Calculated properties

ScIn3O6 in R3 was studied in DFT-LDA, where its enthalpy of formation equals -2.41 eV atom⁻¹. Within GGA-PBE, MgCd3Zn2O6 in Cm is found to have a hole effective mass mh* harmonically averaged over directions of 0.306 m_0. ZnSbS in Pnma was studied in HSEsol, where its theoretical bandgap equals 0.00 eV. rutile SnO2 in P42/mnm (+2% biaxial strain in the (001) plane) was studied in rigid-ion Morse (force field) (remark: without LO-TO splitting), where its top zone-centre optical mode equals 812 cm^-1. As measured, unstrained SnO2 (rutile, P42/mnm) has a highest zone-centre phonon of 779.5 cm⁻¹ (powder, 80 K, Raman spectroscopy). Ge4SnSe5 in R-3m was studied in GGA-PBEsol, where its atomic volume equals 23.2 Å³/atom. Within r²SCAN, Ca3WO6 in R-3 (-1% (0001) biaxial strain) is found to have a strain energy per atom of 1.793 meV/atom and a mean in-plane stress σ∥ (positive = tensile) of -1.881 GPa. Within r2SCAN+rVV10, PbZnSe2 in P-6m2 is found to have an atomic volume of 30.7 Å³/atom. InGaP2 in P3m1 (+1.6% (0001) biaxial strain) was studied in PET-OMat-S (machine-learned potential), where its atomic volume equals 24.3 Å³/atom. Within SCAN, ZrWSi4 in F222 (remark: doubtful: it includes the strain energy of another functional's geometry) is found to have an enthalpy of formation of -0.30 eV atom⁻¹. CsSrF3 in Pm-3m was studied in DFT-LDA (remark: without LO-TO splitting), where its top zone-centre optical mode equals 391 cm^-1. Within PET-MAD-S 1.6 (machine-learned potential), alpha-Ti in P63/mmc (+2.4% biaxial strain in the (0001) plane) is found to have an atomic volume of 18.0 Å³/atom. In the lab, unstrained Ti (P63/mmc) shows a volume of 17.64 Å³/atom (diffraction). Within AM05, L1₂-ordered AgPt3 is found to have an enthalpy of formation of 0.03 eV atom⁻¹.